copper gallium oxide (CuGaO2) [R3m, No. 160] by MACE-MPA-0 (machine-learned potential) => Voigt–Reuss–Hill shear modulus 24.99 GPa, isotropic Young's modulus in the Voigt–Reuss–Hill (VRH) scheme 69.01 GPa, elastic constant C11 188.2 GPa, elastic constant C12 128.9 GPa, elastic constant C13 63.63 GPa, elastic constant C33 89.71 GPa
Hf2SnGeO8 [P2/m, No. 10] by SevenNet-0 (machine-learned potential) => Voigt–Reuss–Hill shear modulus 91.38 GPa, isotropic Young's modulus in the Voigt–Reuss–Hill (VRH) scheme 236.4 GPa, Poisson's ratio νH in the Hill approximation 0.293, isotropic aggregate VP 6.311 km s⁻¹, transverse acoustic velocity vT in polycrystalline form 3.412 km s⁻¹, Debye temperature from elastic wave velocities 496.2 K
HfZrTi2N4 [Cmmm, No. 65] by PET-OMAD-S (machine-learned potential) => Voigt–Reuss–Hill shear modulus 151.4 GPa, isotropic Young's modulus in the Voigt–Reuss–Hill (VRH) scheme 381.6 GPa, Poisson's ratio νH in the Hill approximation 0.260, isotropic aggregate VP 7.501 km s⁻¹, transverse acoustic velocity vT in polycrystalline form 4.273 km s⁻¹, Debye temperature from elastic wave velocities 644.8 K
InGaAl2S6 [R3] by MACE-MPA-0 (machine-learned potential) => Voigt–Reuss–Hill shear modulus 30.33 GPa, isotropic Young's modulus in the Voigt–Reuss–Hill (VRH) scheme 81.41 GPa, elastic constant C11 139.2 GPa, elastic constant C12 75.00 GPa, elastic constant C13 50.81 GPa, elastic constant C33 143.3 GPa
HfNbGe2O8 [I-4] by MACE-MPA-0 (machine-learned potential) => Voigt–Reuss–Hill shear modulus 88.81 GPa, isotropic Young's modulus in the Voigt–Reuss–Hill (VRH) scheme 232.5 GPa, elastic constant C11 379.4 GPa, elastic constant C12 148.7 GPa, elastic constant C13 127.1 GPa, elastic constant C33 284.8 GPa
Ba2ZrSnO6 [P4/mmm, No. 123] by MACE-MPA-0 (machine-learned potential) => Voigt–Reuss–Hill shear modulus 82.25 GPa, isotropic Young's modulus in the Voigt–Reuss–Hill (VRH) scheme 206.5 GPa, elastic constant C11 259.4 GPa, elastic constant C12 78.08 GPa, elastic constant C13 80.83 GPa, elastic constant C33 267.4 GPa
Si6Ge5Sn [Cm, No. 8] by GFN1-xTB (tight binding) => Voigt–Reuss–Hill shear modulus 34.99 GPa, isotropic Young's modulus in the Voigt–Reuss–Hill (VRH) scheme 91.01 GPa, Poisson's ratio νH in the Hill approximation 0.301, empirically estimated Vickers hardness 5.283 GPa, isotropic aggregate VP 5.675 km s⁻¹
Cd2Zn3Se2Te3 [R3m, No. 160] by PET-OMAD-S (machine-learned potential) => Voigt–Reuss–Hill shear modulus 18.95 GPa, isotropic Young's modulus in the Voigt–Reuss–Hill (VRH) scheme 50.30 GPa, elastic constant C11 76.45 GPa, elastic constant C12 34.74 GPa, elastic constant C13 31.88 GPa, elastic constant C33 87.53 GPa
Sn3PbSeS3 [Immm, No. 71] by DFT (PBEsol) => Voigt–Reuss–Hill shear modulus 31.70 GPa, isotropic Young's modulus in the Voigt–Reuss–Hill (VRH) scheme 80.79 GPa, highest phonon frequency at q = 0 for the cell used in the calculation 244.5 1/cm, energy relative to the ordered P4/mmm structure -8.827 meV per atom, Poisson's ratio νH in the Hill approximation 0.274, isotropic aggregate VP 4.063 km s⁻¹
NaInS2 [I-42d, No. 122] by PET-MAD-S 1.6 (machine-learned potential) => Voigt–Reuss–Hill shear modulus 9.23 GPa, isotropic Young's modulus in the Voigt–Reuss–Hill (VRH) scheme 25.28 GPa, Poisson's ratio νH in the Hill approximation 0.369, isotropic aggregate VP 3.747 km s⁻¹, transverse acoustic velocity vT in polycrystalline form 1.707 km s⁻¹, Debye temperature from elastic wave velocities 192.3 K
trigonal Se [P3221] by PBE+D3(BJ) => Voigt–Reuss–Hill shear modulus 18.98 GPa, isotropic Young's modulus in the Voigt–Reuss–Hill (VRH) scheme 46.30 GPa, elastic constant C11 35.69 GPa, elastic constant C12 9.30 GPa, elastic constant C13 26.81 GPa; vs measured: shear modulus = 9.2 GPa (hexagonal, 300 K, Voigt-Reuss-Hill average of measured single-crystal constants), Young's modulus = 24 GPa, C11 = 19.8 GPa (at room temperature, on a single crystal), C12 = 7.1 GPa (hexagonal, single crystal, 300 K), C13 = 26.2 GPa (hexagonal, single crystal, 300 K)
Ga2AlSb3 [P3m1, No. 156] by DFT (r2SCAN) => Voigt–Reuss–Hill shear modulus 33.42 GPa, isotropic Young's modulus in the Voigt–Reuss–Hill (VRH) scheme 82.90 GPa, elastic constant C11 102.5 GPa, elastic constant C12 29.94 GPa, elastic constant C13 25.87 GPa
RuNi2Cu2 [I4/mmm, No. 139] by PET-OMat-S (machine-learned potential) => Voigt–Reuss–Hill shear modulus 65.71 GPa, isotropic Young's modulus in the Voigt–Reuss–Hill (VRH) scheme 176.5 GPa, elastic constant C11 280.0 GPa, elastic constant C12 144.1 GPa, elastic constant C13 157.0 GPa, elastic constant C33 222.4 GPa
RuNiCuAl3 [P3m1, No. 156] by MACE-MPA-0 (machine-learned potential) => Voigt–Reuss–Hill shear modulus 58.42 GPa, isotropic Young's modulus in the Voigt–Reuss–Hill (VRH) scheme 156.7 GPa, elastic constant C11 278.9 GPa, elastic constant C12 121.8 GPa, elastic constant C13 91.93 GPa, elastic constant C33 307.6 GPa
GaSc5N6 [P-6m2] by PET-OMat-S (machine-learned potential) => Voigt–Reuss–Hill shear modulus 70.29 GPa, isotropic Young's modulus in the Voigt–Reuss–Hill (VRH) scheme 183.5 GPa, Poisson's ratio νH in the Hill approximation 0.305, isotropic aggregate VP 7.969 km s⁻¹, transverse acoustic velocity vT in polycrystalline form 4.221 km s⁻¹, Debye temperature from elastic wave velocities 593.1 K
MgZn2PAs [P3m1, No. 156] by DFT (PBEsol) => Voigt–Reuss–Hill shear modulus 38.30 GPa, isotropic Young's modulus in the Voigt–Reuss–Hill (VRH) scheme 98.05 GPa, elastic constant C11 144.9 GPa, elastic constant C12 55.30 GPa, elastic constant C13 34.33 GPa, elastic constant C33 133.6 GPa
Ti3B2Si [P63/mmc, No. 194] by PET-MAD-S 1.6 (machine-learned potential) => Voigt–Reuss–Hill shear modulus 71.15 GPa, isotropic Young's modulus in the Voigt–Reuss–Hill (VRH) scheme 184.2 GPa, elastic constant C11 206.5 GPa, elastic constant C12 105.6 GPa, elastic constant C13 127.7 GPa, elastic constant C33 213.0 GPa
NaCdP [P63mc, No. 186] by DFT (LDA) => Voigt–Reuss–Hill shear modulus 17.85 GPa, isotropic Young's modulus in the Voigt–Reuss–Hill (VRH) scheme 46.00 GPa, elastic constant C11 112.2 GPa, elastic constant C12 46.13 GPa, elastic constant C13 7.09 GPa, elastic constant C33 39.89 GPa
AuAg2Cd [P3m1, No. 156] by PET-OMat-S (machine-learned potential) => Voigt–Reuss–Hill shear modulus 21.49 GPa, isotropic Young's modulus in the Voigt–Reuss–Hill (VRH) scheme 59.55 GPa, elastic constant C11 106.6 GPa, elastic constant C12 75.94 GPa, elastic constant C13 69.69 GPa, elastic constant C33 137.6 GPa
InGaAlP3 [P3m1, No. 156] by PET-OMAD-S (machine-learned potential) => Voigt–Reuss–Hill shear modulus 36.41 GPa, isotropic Young's modulus in the Voigt–Reuss–Hill (VRH) scheme 93.84 GPa, elastic constant C11 129.2 GPa, elastic constant C12 49.20 GPa, elastic constant C13 41.42 GPa, elastic constant C33 143.6 GPa
WPdSi [Cm, No. 8] by PET-OMAD-S (machine-learned potential) => Voigt–Reuss–Hill shear modulus 68.91 GPa, isotropic Young's modulus in the Voigt–Reuss–Hill (VRH) scheme 187.6 GPa, Poisson's ratio νH in the Hill approximation 0.361, isotropic aggregate VP 5.070 km s⁻¹, transverse acoustic velocity vT in polycrystalline form 2.364 km s⁻¹, Debye temperature from elastic wave velocities 326.6 K
delafossite copper indium oxide [R-3m, No. 166] by MACE-MPA-0 (machine-learned potential) => Voigt–Reuss–Hill shear modulus 32.04 GPa, isotropic Young's modulus in the Voigt–Reuss–Hill (VRH) scheme 87.52 GPa, elastic constant C11 145.6 GPa, elastic constant C12 64.61 GPa, elastic constant C13 83.16 GPa, elastic constant C33 279.6 GPa
Hf2Ge2PI [P4mm], on the lattice of Hf2Si2PI by PET-OMat-S (machine-learned potential) => Voigt–Reuss–Hill shear modulus 54.86 GPa, isotropic Young's modulus in the Voigt–Reuss–Hill (VRH) scheme 137.8 GPa, elastic constant C11 209.1 GPa, elastic constant C12 82.21 GPa, elastic constant C13 67.72 GPa, elastic constant C33 87.44 GPa
In3B2P2As3 [R3m, No. 160] by MACE-MPA-0 (machine-learned potential) => Voigt–Reuss–Hill shear modulus 23.12 GPa, isotropic Young's modulus in the Voigt–Reuss–Hill (VRH) scheme 62.42 GPa, elastic constant C11 105.0 GPa, elastic constant C12 47.77 GPa, elastic constant C13 44.62 GPa, elastic constant C33 145.7 GPa
simple cubic bismuth [Pm-3m, No. 221] by SevenNet-l3i5 (machine-learned potential) => Voigt–Reuss–Hill shear modulus 11.98 GPa, isotropic Young's modulus in the Voigt–Reuss–Hill (VRH) scheme 33.32 GPa, elastic constant C11 93.39 GPa, elastic constant C12 29.05 GPa, elastic constant C44 5.28 GPa, Poisson's ratio νH in the Hill approximation 0.390; vs measured: Bi (R-3m): shear modulus = 12 GPa (cast), Young's modulus = 32 GPa (in tension), Poisson's ratio = 0.33 (isotropic)
Co3NiHf4 [Im-3m, No. 229] by PET-OMat-S (machine-learned potential) => Voigt–Reuss–Hill shear modulus 45.58 GPa, isotropic Young's modulus in the Voigt–Reuss–Hill (VRH) scheme 123.9 GPa, elastic constant C11 200.2 GPa, elastic constant C12 119.8 GPa, elastic constant C44 49.57 GPa, Poisson's ratio νH in the Hill approximation 0.359
Sc2V2CoCu [P4/mmm, No. 123] by PET-OMat-S (machine-learned potential) => Voigt–Reuss–Hill shear modulus 41.03 GPa, isotropic Young's modulus in the Voigt–Reuss–Hill (VRH) scheme 108.9 GPa, elastic constant C11 142.3 GPa, elastic constant C12 70.52 GPa, elastic constant C13 93.39 GPa, elastic constant C33 151.0 GPa
Hf2Ti2CN3 [R-3m] by PET-MAD-S 1.6 (machine-learned potential) => Voigt–Reuss–Hill shear modulus 165.0 GPa, isotropic Young's modulus in the Voigt–Reuss–Hill (VRH) scheme 402.7 GPa, elastic constant C11 452.9 GPa, elastic constant C12 134.0 GPa, elastic constant C13 140.4 GPa, elastic constant C33 425.0 GPa
rutile titania, on the lattice of MoO2 by MACE-MPA-0 (machine-learned potential) => Voigt–Reuss–Hill shear modulus 67.95 GPa, isotropic Young's modulus in the Voigt–Reuss–Hill (VRH) scheme 171.0 GPa, elastic constant C11 175.3 GPa, elastic constant C12 77.20 GPa, elastic constant C13 92.40 GPa, elastic constant C33 191.2 GPa; vs measured: unstrained TiO2 (P42/mnm): C13 = 146 GPa; unstrained TiO2 (rutile, P42/mnm): shear modulus = 110 GPa (298 K), Young's modulus = 293 GPa, C11 = 273 GPa (single crystal, 293 K), C12 = 176 GPa (single crystal, 293 K), C33 = 484 GPa (single crystal, 293 K)
titanium mononitride (TiN) by GFN1-xTB (tight binding) => Voigt–Reuss–Hill shear modulus 103.6 GPa, isotropic Young's modulus in the Voigt–Reuss–Hill (VRH) scheme 271.4 GPa, elastic constant C11 377.0 GPa, elastic constant C12 167.8 GPa, elastic constant C44 103.0 GPa, Poisson's ratio νH in the Hill approximation 0.310; vs measured: shear modulus = 192 GPa (cubic), Young's modulus = 340 GPa, C11 = 625 GPa (cubic), C12 = 165 GPa (cubic), C44 = 163 GPa (cubic), Poisson's ratio = 0.19 (polycrystal, 298 K)
SbGa2Al3N6 [Cm] by MACE-MPA-0 (machine-learned potential) => Voigt–Reuss–Hill shear modulus 73.85 GPa, isotropic Young's modulus in the Voigt–Reuss–Hill (VRH) scheme 189.1 GPa
Ta3Zr2C5 [I4/mmm, No. 139] by PET-MAD-S 1.6 (machine-learned potential) => Voigt–Reuss–Hill shear modulus 153.6 GPa, isotropic Young's modulus in the Voigt–Reuss–Hill (VRH) scheme 378.5 GPa, elastic constant C11 434.1 GPa, elastic constant C12 199.9 GPa, elastic constant C13 72.13 GPa, elastic constant C33 563.2 GPa